Within HSE06@PBE, MgCdTe2 [R3m] (-3% biaxial strain in the (0001) plane) is found to have a calculated bandgap energy of 2.11 eV.
Within GGA-PBEsol, HfVN<sub>2</sub> [#187] is found to have a mean density of states in a window of roughly ±0.2 eV centred on E<sub>F</sub> of 0.601 states/eV per atom and a mean Fermi velocity ⟨v<sub>F</sub>⟩ of 3.924 10⁵ m/s.
Li<sub>3</sub>Cu<sub>5</sub> [#156] was studied in rSCAN, where its mean density of states in a window of roughly ±0.2 eV centred on E<sub>F</sub> equals 0.316 states/eV per atom.
Within GGA-PBEsol, YSc5N6 [Pmmm] (-1.6% biaxial strain in the (001) plane) is found to have a strain energy of 9.170 meV per atom and a mean in-plane stress σ<sub>∥</sub> (positive = tensile) of -7.779 GPa.
Within r²SCAN, LiCuS [#111] is found to have a formation enthalpy of -0.84 eV/atom.
TaNb<sub>2</sub>P<sub>3</sub> [#164] was studied in SevenNet-0 (machine-learned potential), where its lowest zone-centre optic mode frequency (negative when imaginary) equals 47.35 cm-1.
Within SevenNet-0 (machine-learned potential), hcp palladium [#194] is found to have a lowest zone-centre optic mode frequency (negative when imaginary) of 77.35 cm-1.
alpha-lanthanum carbide was studied in GGA-PBE, where its a equals 3.950 Å, its unit-cell edge length c equals 6.571 Å, its D<sub>calc</sub> equals 5.279 g/cm^3, its average nearest-neighbor distance ⟨d<sub>NN</sub>⟩ equals 1.743 Å, its shortest C–neighbor distance in the first coordination shell equals 1.296 Å and its distance from carbon to the furthest atom in its first coordination sphere equals 1.296 Å. As measured, LaC2 (I4/mmm) has a = 3.934, c = 6.572 Å (diffraction) and a density of 5.3 g/cm³ (C11 type, tetragonal).
Al<sub>4</sub>P<sub>3</sub>As [#38] was studied in GFN1-xTB (tight binding), where its bulk modulus B<sub>0</sub> equals 70 GPa.
Within GGA-PBE, GaIn<sub>2</sub>SbAs<sub>2</sub> [#119] is found to have a D<sub>calc</sub> of 5.315 g/cm^3, an average nearest-neighbor distance ⟨d<sub>NN</sub>⟩ of 2.645 Å, an a of 4.380 Å, a unit-cell edge length c of 18.60 Å and an average distance from the Sb site to its 4 nearest neighbors of 2.812 Å.
Si3GeO8 [Pmmm] was studied in GGA-PBEsol, where its orientationally averaged effective hole mass (harmonic average) equals 1.247 m_0.
Co<sub>3</sub>In<sub>2</sub>Te<sub>2</sub> [#166] (spins ferromagnetic) was studied in GGA-PBEsol, where its formation enthalpy equals 0.03 eV/atom.
Within r²SCAN, GaAlP2 [P3m1] is found to have an average electron effective mass of 0.36 m_0.
Within DFT-LDA, an ultrathin sheet of ScSbSeTe<sub>2</sub> (remark: doubtful) is found to have an E<sub>vac</sub> − E<sub>CBM</sub> of 5.27 eV.
Zn<sub>2</sub>GaAl<sub>3</sub>O<sub>8</sub> [#166] was studied in mBJ, where its average electron effective mass equals 0.40 m_0.
KAgH2S2 [P-4m2] (at 8 GPa) was studied in PBE+D3(BJ), where its calculated smallest valence-to-conduction band gap at the same k-point equals 1.548 eV.
Within r²SCAN, GeSi<sub>5</sub> [#44] is found to have an a of 3.872 Å, a b of 11.61 Å, a unit-cell edge length c of 5.471 Å, a D<sub>calc</sub> of 2.877 g/cm^3, an average nearest-neighbor distance ⟨d<sub>NN</sub>⟩ of 2.360 Å and a shortest Ge–neighbor distance in the first coordination shell of 2.391 Å.
Within PBE+D3(BJ), BiSbSe<sub>2</sub>I<sub>2</sub> [#31] is found to have a formation enthalpy of -0.53 eV/atom.
Ru<sub>3</sub>NiGeSi<sub>3</sub> [#6] was studied in DFT-LDA (remark: doubtful: it includes the strain energy of another functional's geometry), where its formation enthalpy equals -0.52 eV/atom.
CaFeGa<sub>4</sub> [#51] was studied in GGA-PBE, where its formation enthalpy equals -0.30 eV/atom.
Within rSCAN, HfZr2TiSe8 [Pmm2] is found to have a net magnetization of 0.07 μ_B/atom.
Within HSE, In<sub>7</sub>AlP<sub>6</sub>Sb<sub>2</sub> [#6] is found to have a calculated bandgap energy of 0.38 eV.
CoRu<sub>3</sub>Si<sub>4</sub> [#6] (at 4 GPa) was studied in GGA-PBE, where its atomic volume equals 13.0 A^3/atom.
Cs2PbCdBr6 [Pmm2] was studied in DFT-LDA, where its average electron effective mass equals 0.31 m_0.
Within GGA-PBE, Sr<sub>2</sub>Cu<sub>3</sub>InO<sub>7</sub> [#47] is found to have a mean density of states in a window of roughly ±0.4 eV centred on E<sub>F</sub> of 0.264 states/eV per atom.
PdCoSi<sub>4</sub> [#166] (at 16 GPa) was studied in GGA-PBE, where its mean density of states in a window of roughly ±0.4 eV centred on E<sub>F</sub> equals 0.209 states/eV per atom.
Within MACE-MPA-0 (machine-learned potential), NaLaBi [#139] is found to have a lowest zone-centre optic mode frequency (negative when imaginary) of 49.29 cm-1.
Within GGA-PBEsol, Fe<sub>3</sub>NiB<sub>2</sub> [#42] (+2.25% shear strain between [001] and [100]) is found to have a net magnetization of 0.98 μ_B/atom.
Within GGA-PBE, SnSiGe2 [I-42d] (-3% biaxial strain in the (001) plane) is found to have a calculated smallest valence-to-conduction band gap at the same k-point of 0.257 eV.
Within SevenNet-l3i5 (machine-learned potential), Ba<sub>2</sub>TiCrO<sub>6</sub> [#123] is found to have a C44 of 97.10 GPa, a Poisson's ratio from the Hill-averaged bulk and shear moduli of 0.273, a polycrystalline longitudinal sound velocity of 6.590 km/s, a transverse sound velocity v<sub>t</sub> of the polycrystalline aggregate of 3.681 km/s and an elastic Debye temperature θ<sub>D</sub> of 518.1 K.
Within DFT-LDA, FeNiGe<sub>2</sub>O<sub>6</sub> [#148] (remark: not the ground state) is found to have a mean density of states in a window of roughly ±0.2 eV centred on E<sub>F</sub> of 1.047 states/eV per atom, a spin polarization near E<sub>F</sub> of -18.13 % and a largest local magnetic moment (spin contribution) of 3.389 μB.
Within GGA-PBE, Sn3N4 [P31c] is found to have a C33 of 177.3 GPa and a C44 of 42.53 GPa.